| Crystal | Symmetry | System | Method | Remark | Result | measured |
|---|---|---|---|---|---|---|
| PtSe2 | P-3m1 | on the r2SCAN structure | B3LYP | it relaxed far from the starting structure | calculated electronic band gap 1.23 eV | PtSe2 (1T, P-3m1): band gap 0.62 eV (film, bilayer, scanning tunneling spectroscopy) |
| La-4310 (La4Ni3O10) | Cmce | - | vdW-DF3-opt2 | - | local spin moment on Ni 0.43 μ_B | - |
| EuCd2P2 | P-3m1 | - | LDA | - | magnetic moment 1.40 μB per atom | saturation moment per atom 1.38 μB (trigonal CaAl2Si2-type, 1.8 K, magnetometry) |
| ReSi | P213 | - | B3LYP | - | E_form -0.14 eV/atom | formation enthalpy -52.7 kJ/mol (cubic, 298 K, uncertainty 20.9 kJ/mol) |
| farringtonite Mg3(PO4)2 | P21/c | - | r2SCAN | - | cohesive energy E_coh 5.52 eV/atom | - |
| rocksalt strontium monotelluride | Fm-3m | - | PBEsol | - | calculated Eg^dir 2.32 eV | smallest direct gap 3.6 eV (optical spectroscopy) |
| 9R-barium ruthenium trioxide | - | - | vdW-DF3-opt2 | - | V/N 13.6 Å^3/atom | volume 13.78 Å³/atom (diffraction) |
| CsYHgSe3 | Cmcm | - | HSE06, corrected for spin-orbit coupling | - | E_form -1.43 eV/atom | - |
| sodium triborate (NaB3O5) | P21/c | - | r2SCANh | - | length of lattice vector a 8.909 Å; b-axis length 11.061 Å; lattice parameter c 12.041 Å; lattice angle β 90.39 degrees | - |
| chromous fluoride (CrF2) | P21/c | - | vdW-DF-cx | - | E_form -2.22 eV/atom | formation enthalpy -778 kJ/mol (298 K) |
| KYbSiS4 | P21 | - | PBE0 | - | local spin moment on Yb 0.96 μ_B | - |
| spinel trigermanium tetranitride | - | - | vdW-DF-cx | - | V/N 10.0 Å^3/atom | - |
| C15 ZrCo2 | - | - | vdW-DF3-opt2 | - | E_form -0.36 eV/atom | formation enthalpy -107 kJ/mol, or -0.371 eV/atom (298 K, direct synthesis calorimetry) |
| aluminium molybdate (Al2Mo3O12) | P21/c | - | HSE06 | of the electrons alone, at long wavelengths | optical index n 1.70; double refraction 0.0199 | - |
| spinel zinc cobaltite | - | - | r2SCAN+U, harmonic | without LO-TO splitting | highest Γ-point phonon frequency 730 cm-1 | ZnCo2O4 (spinel, Fd-3m): highest zone-centre phonon 686.31 cm⁻¹ (A1g, Raman-active modes only, cation-disordered electrodeposited film) |
| B1 scandium(III) nitride | - | - | HSE06+D3 | - | length of lattice vector a 4.442 Å | a = 4.505 Å (NaCl type) |
| sodium iodide (NaI) | Fm-3m | - | optB88-vdW | - | E_form -1.36 eV/atom | formation enthalpy -287.9 kJ/mol (298 K, thermochemical table) |
| erbium ferrite (ErFeO3) | Pnma | - | r2SCAN+U | 4f moments left out | local spin moment on Fe 3.93 μ_B | ordered moment 4.62 μB (orthorhombic perovskite, powder, for Fe, neutron diffraction) |
| distorted-rutile niobium(IV) oxide | I41/a | - | vdW-DF-cx | - | length of lattice vector a 13.665 Å; lattice parameter c 6.005 Å | a = 13.7, c = 5.99 Å (powder neutron diffraction) |
| cooperite (platinous sulfide) | - | - | HSE06 | - | calculated electronic band gap 1.70 eV | optical gap 0.8 eV (300 K, direct) |
| GdPd | Cmcm | - | r2SCANh | - | V/N 22.9 Å^3/atom | volume 22.41 Å³/atom (diffraction) |
| Zn3P2S8 | P-4n2 | - | r2SCANh | - | V/N 21.5 Å^3/atom | volume 21.31 Å³/atom (diffraction) |
| CsBi3Se5 | Pnma | at the r2SCAN+rVV10 geometry | G0W0 and the Wannier-Mott model, for the lowest exciton, which may be dark or indirect | estimated for the indirect exciton, with the direct one at 1.75 eV, and with the binding by the Wannier–Mott model | calculated optical bandgap (Eg^opt) 1.60 eV | - |
| elemental silicon (Si) | - | - | r2SCAN+D4 | - | bulk modulus B 98 GPa | bulk modulus 97.9 GPa (298 K, adiabatic, Voigt-Reuss-Hill average) |